Calculated properties

compound  space group  functional  remark  calculated E_g [eV]  experimental value
Pr2CoTiO6  P21/c  r2SCAN+U  4f levels left out  2.93  -
CuIrS4  #14  HSE06  -  0.00  -
SnB2O3F2  #157  GW (G0W0 from r2SCAN)  -  7.27  band gap 5.1 eV (powder, UV-vis reflectance)
La6Sn2BiTe3  #12  r2SCAN+rVV10  -  0.00  -
Zr4Nb2Ga3C3  #15  r2SCAN  -  0.00  -
AsN2H6  #2  HSE06  -  0.60  -
RbHgFe2Cl8  #12  HSE06  -  0.89  -
C18H10Ca2CuO14  P-1  HSE06  -  3.58  -
BaSi6ON8  Imm2  HSE06  -  5.62  -
YScPdAu  #216  r2SCAN  -  0.00  -
Cs3HSe2O8  #15  r2SCAN  -  4.85  -
BaCrSn2F8  P-1  HSE06  -  3.55  -
NaLuCr2O8  #119  HSE06  -  3.45  -
monoclinic potassium hexachlorotellurate(IV)  -  HSE06  -  3.43  -
K3Tl3NiBr8  #166  HSE06  -  3.12  -
Dy3CoAlS7  #173  HSE06  4f levels left out  1.85  -
LaCuSi  #194  HSE06  -  0.00  -
Li2La3AmSb2O12  P1  HSE06  -  3.43  -
Bi4GeSe7  #164  HSE06  -  0.86  -
GeSeBr  #12  HSE06  -  2.21  -
HfCoNiIn  F-43m  HSE06  -  0.00  -
YAu5  #8  r2SCAN  -  0.00  -
BaNp(PO4)2  C2/c  HSE06  -  3.85  -
Ba5IrBr5  #12  HSE06  -  0.52  -
Gd2VO4(PO4)  I-4m2  r2SCAN  -  3.40  -
K5H3Br2  C2/m  HSE06  -  4.49  -
aluminum orthoarsenate (AlAsO4)  #63  HSE06  -  5.09  -
tricobalt boride (Co3B)  #82  HSE06  -  0.00  Co3B (Pnma): band gap 0 eV (a metal, no gap)
Ba3Y2F12  #127  r2SCAN  -  8.03  -
K2NpSnO6  #225  HSE06  -  3.30  -
Tl2Ag2PuSe4  #12  HSE06  -  0.88  -
Sr3Ca4Mg  #123  r2SCAN  -  0.00  -